Calculated properties

PBEsol run on CoNi₂Sn (space group #123) finished: unit-cell edge length a = 3.646 Å, unit cell dimension c = 3.734 Å, crystallographic density Dx = 9.869 g cm⁻³, average nearest-neighbour interatomic distance = 2.578 Å
HSE06+D3 run on C₂H₆N₁₀O₂ (space group #2), biaxially strained by -1% in the (001) plane finished: unit-cell edge length a = 4.665 Å, lattice constant b = 5.963 Å, unit cell dimension c = 6.806 Å, crystallographic density Dx = 1.889 g cm⁻³, average nearest-neighbour interatomic distance = 1.208 Å, min. O–1NN distance = 1.303 Å; vs lab value: C2H6N10O2 (P-1): a = 4.751, b = 5.91, c = 6.702 Å (single crystal, 298 K, single-crystal X-ray diffraction, on the paper's own axes)
r²SCAN run on AgCu₂I₄ (space group #111) finished: unit-cell edge length a = 5.986 Å, unit cell dimension c = 6.345 Å, crystallographic density Dx = 5.424 g cm⁻³, average nearest-neighbour interatomic distance = 2.620 Å, min. I–1NN distance = 2.592 Å, maximum first-shell bond length around iodine = 2.789 Å
r²SCAN run on Mg₃WPd₁₂ (space group #123), at 3 GPa finished: unit-cell edge length a = 3.890 Å, unit cell dimension c = 15.73 Å, crystallographic density Dx = 10.70 g cm⁻³, average nearest-neighbour interatomic distance = 2.728 Å, min. W–1NN distance = 2.704 Å, maximum first-shell bond length around tungsten = 2.751 Å
PBEsol run on Nb₆Fe₇ (space group #166), at 8 GPa finished: unit-cell edge length a = 4.750 Å, unit cell dimension c = 25.98 Å, crystallographic density Dx = 9.304 g cm⁻³, average nearest-neighbour interatomic distance = 2.495 Å, min. Nb–1NN distance = 2.570 Å, maximum first-shell bond length around niobium = 3.036 Å
r2SCAN+rVV10 run on ZrMo₂S₈ (space group #12) finished: unit-cell edge length a = 10.91 Å, lattice constant b = 7.449 Å, unit cell dimension c = 6.178 Å, crystallographic density Dx = 3.579 g cm⁻³, average nearest-neighbour interatomic distance = 2.239 Å, lattice angle β of the conventional cell = 94.60 degrees
r²SCAN run on Bi₈Te₃ (space group #166), at 6 GPa finished: unit-cell edge length a = 4.377 Å, unit cell dimension c = 63.04 Å, crystallographic density Dx = 9.787 g cm⁻³, average nearest-neighbour interatomic distance = 3.034 Å, min. Bi–1NN distance = 3.009 Å, maximum first-shell bond length around bismuth = 3.174 Å
r²SCAN run on ordered Ta₂.₅Nb₀.₅Si₂ (space group #83) finished: unit-cell edge length a = 6.691 Å, unit cell dimension c = 3.506 Å, crystallographic density Dx = 11.74 g cm⁻³, average nearest-neighbour interatomic distance = 2.532 Å
r²SCAN run on Cu₂ZnGa₂S₅ (space group #8), biaxially strained by +1.2% in the (010) plane finished: unit-cell edge length a = 19.73 Å, lattice constant b = 3.714 Å, unit cell dimension c = 5.419 Å, crystallographic density Dx = 4.282 g cm⁻³, average nearest-neighbour interatomic distance = 2.289 Å, min. Ga–1NN distance = 2.267 Å
r2SCAN+rVV10 run on NiNb₂Se₆ (space group #12) finished: unit-cell edge length a = 12.60 Å, lattice constant b = 3.398 Å, unit cell dimension c = 10.39 Å, crystallographic density Dx = 6.084 g cm⁻³, average nearest-neighbour interatomic distance = 2.448 Å, lattice angle β of the conventional cell = 118.2 degrees
HSE06 run on ordered MgSb₀.₅As₁.₅ (space group #36), at 1 GPa finished: unit-cell edge length a = 12.79 Å, lattice constant b = 7.330 Å, unit cell dimension c = 6.908 Å, crystallographic density Dx = 4.051 g cm⁻³, average nearest-neighbour interatomic distance = 2.563 Å, min. Sb–1NN distance = 2.530 Å
r²SCAN run on BaIn₂O₄ (space group #11), biaxially strained by -0.8% in the (100) plane finished: unit-cell edge length a = 6.412 Å, lattice constant b = 4.323 Å, unit cell dimension c = 8.030 Å, crystallographic density Dx = 6.544 g cm⁻³, average nearest-neighbour interatomic distance = 2.239 Å, min. In–1NN distance = 2.158 Å
HSE06 run on TaNbO₅ (space group #8) finished: unit-cell edge length a = 8.534 Å, lattice constant b = 6.673 Å, unit cell dimension c = 5.803 Å, crystallographic density Dx = 4.705 g cm⁻³, average nearest-neighbour interatomic distance = 1.855 Å, lattice angle β of the conventional cell = 130.9 degrees
PBEsol run on wurtzite ZnS (space group P63mc) finished: unit-cell edge length a = 3.781 Å, unit cell dimension c = 6.206 Å, crystallographic density Dx = 4.212 g cm⁻³, average nearest-neighbour interatomic distance = 2.318 Å, min. Zn–1NN distance = 2.318 Å, maximum first-shell bond length around zinc = 2.322 Å; vs lab value: a = 3.814, c = 6.258 Å (wurtzite, metastable phase, stable above 1020 C), density = 4.09 g/cm³ (wurtzite 2H, X-ray density)
HSE06 run on CaCdOS (space group #186), uniaxial strain ∥ [0001]: +1% finished: unit-cell edge length a = 3.839 Å, unit cell dimension c = 12.43 Å, crystallographic density Dx = 4.197 g cm⁻³, average nearest-neighbour interatomic distance = 2.289 Å, min. Ca–1NN distance = 2.340 Å, maximum first-shell bond length around calcium = 2.340 Å
HSE06 run on Pb₂CdSnTe₄ (space group #160) finished: unit-cell edge length a = 4.508 Å, unit cell dimension c = 43.87 Å, crystallographic density Dx = 7.459 g cm⁻³, average nearest-neighbour interatomic distance = 3.148 Å, min. Sn–1NN distance = 3.157 Å, maximum first-shell bond length around tin = 3.184 Å
PBEsol run on GaP (space group #166) finished: unit-cell edge length a = 3.828 Å, unit cell dimension c = 19.07 Å, crystallographic density Dx = 4.147 g cm⁻³, average nearest-neighbour interatomic distance = 2.286 Å, min. P–1NN distance = 2.203 Å, maximum first-shell bond length around phosphorus = 2.368 Å; vs lab value: GaP (cubic -43m, F-43m): density = 4130 kg/m³
r2SCAN+D3(BJ) run on RuO₄ (space group #15), biaxially strained by +1% in the (001) plane finished: unit-cell edge length a = 9.235 Å, lattice constant b = 4.350 Å, unit cell dimension c = 8.245 Å, crystallographic density Dx = 3.711 g cm⁻³, average nearest-neighbour interatomic distance = 1.689 Å, min. O–1NN distance = 1.688 Å; vs lab value: unstrained RuO4 (monoclinic, C2/c): density = 3.29 g/cm³ (298 K)
PBEsol run on Ni₃Co (space group #194), biaxially strained by -2.4% in the (0001) plane finished: unit-cell edge length a = 4.780 Å, unit cell dimension c = 4.067 Å, crystallographic density Dx = 9.699 g cm⁻³, average nearest-neighbour interatomic distance = 2.384 Å, min. Ni–1NN distance = 2.383 Å, maximum first-shell bond length around nickel = 2.460 Å
r²SCAN run on Pt4Ag3Sn (space group I4/mmm), -1.2% biaxial strain in the (110) plane finished: unit-cell edge length a = 4.144 Å, unit cell dimension c = 15.22 Å, crystallographic density Dx = 15.53 g cm⁻³, average nearest-neighbour interatomic distance = 2.798 Å, min. Ag–1NN distance = 2.787 Å, maximum first-shell bond length around silver = 2.969 Å
r²SCAN run on Sc₄RhNi₂Zn (space group #166) finished: unit-cell edge length a = 4.535 Å, unit cell dimension c = 22.33 Å, crystallographic density Dx = 5.832 g cm⁻³, average nearest-neighbour interatomic distance = 2.746 Å
PBEsol run on Nb2CrFe3 (space group P63/mmc), +1.2% uniaxial strain along [0001] finished: unit-cell edge length a = 4.778 Å, unit cell dimension c = 7.713 Å, crystallographic density Dx = 8.826 g cm⁻³, average nearest-neighbour interatomic distance = 2.481 Å, min. Cr–1NN distance = 2.393 Å, maximum first-shell bond length around chromium = 2.393 Å
r²SCAN run on SrMg2Ag4 (space group I4/mmm), +1% uniaxial strain along [110] finished: unit-cell edge length a = 7.253 Å, unit cell dimension c = 5.681 Å, crystallographic density Dx = 6.309 g cm⁻³, average nearest-neighbour interatomic distance = 2.860 Å, min. Ag–1NN distance = 2.802 Å, maximum first-shell bond length around silver = 3.477 Å
r2SCAN+D3(BJ) run on W2MoS4Te2 (space group Cm), -2% uniaxial strain along [010] finished: unit-cell edge length a = 17.07 Å, lattice constant b = 3.223 Å, unit cell dimension c = 6.834 Å, crystallographic density Dx = 7.761 g cm⁻³, average nearest-neighbour interatomic distance = 2.470 Å, min. Te–1NN distance = 2.699 Å
r2SCAN+rVV10 run on SnSSe (space group #6) finished: unit-cell edge length a = 6.483 Å, lattice constant b = 3.747 Å, unit cell dimension c = 12.21 Å, crystallographic density Dx = 5.145 g cm⁻³, average nearest-neighbour interatomic distance = 2.624 Å, lattice angle β of the conventional cell = 90.30 degrees
r2SCAN+rVV10 run on H₄CuO₂F₂ (space group #12) finished: unit-cell edge length a = 6.339 Å, lattice constant b = 7.299 Å, unit cell dimension c = 3.209 Å, crystallographic density Dx = 3.200 g cm⁻³, average nearest-neighbour interatomic distance = 1.230 Å, lattice angle β of the conventional cell = 105.9 degrees; vs lab value: b = 7.397, c = 3.301 Å (single crystal, single-crystal X-ray diffraction, on the paper's own axes), density = 2.934 g/cm³ (monoclinic, 298 K)
r²SCAN run on Pt₇In₃ (space group #12) finished: unit-cell edge length a = 14.58 Å, lattice constant b = 4.081 Å, unit cell dimension c = 5.723 Å, crystallographic density Dx = 17.15 g cm⁻³, average nearest-neighbour interatomic distance = 2.797 Å, lattice angle β of the conventional cell = 103.5 degrees
r²SCAN run on Ba2Ag4In3Ga (space group P-4m2), +0.5% uniaxial strain along [110] finished: unit-cell edge length a = 4.807 Å, unit cell dimension c = 11.37 Å, crystallographic density Dx = 7.081 g cm⁻³, average nearest-neighbour interatomic distance = 2.965 Å, min. Ba–1NN distance = 3.654 Å, maximum first-shell bond length around barium = 3.758 Å
r²SCAN run on Ag₄Ge₂S₄TeSe (space group #8), biaxially strained by -2% in the (001) plane finished: unit-cell edge length a = 7.033 Å, lattice constant b = 11.72 Å, unit cell dimension c = 6.941 Å, crystallographic density Dx = 5.290 g cm⁻³, average nearest-neighbour interatomic distance = 2.343 Å, min. Ag–1NN distance = 2.479 Å
HSE06+D3 run on C₄H₆O₂S₂ (space group #2) finished: unit-cell edge length a = 5.282 Å, lattice constant b = 5.730 Å, unit cell dimension c = 10.65 Å, crystallographic density Dx = 1.642 g cm⁻³, average nearest-neighbour interatomic distance = 1.202 Å, min. O–1NN distance = 1.010 Å; vs lab value: a = 5.291, b = 5.784, c = 10.625 Å (single crystal, 153 K, single-crystal X-ray diffraction, on the paper's own axes)
r²SCAN run on ε-W₂C finished: unit-cell edge length a = 5.235 Å, unit cell dimension c = 4.748 Å, crystallographic density Dx = 16.78 g cm⁻³, average nearest-neighbour interatomic distance = 2.103 Å, min. W–1NN distance = 2.099 Å, maximum first-shell bond length around tungsten = 2.119 Å; vs lab value: a = 5.184, c = 4.721 Å (ε-Fe2N type, powder, quenched from 2370-2670 K, neutron diffraction); W2C (hexagonal close-packed, P63/mmc): density = 17.2 g/cm³ (given as specific gravity)
PBEsol run on CuInSn (space group P4mm) finished: unit-cell edge length a = 3.180 Å, unit cell dimension c = 12.02 Å, crystallographic density Dx = 8.120 g cm⁻³, average nearest-neighbour interatomic distance = 2.880 Å, min. Cu–1NN distance = 2.797 Å, maximum first-shell bond length around copper = 3.604 Å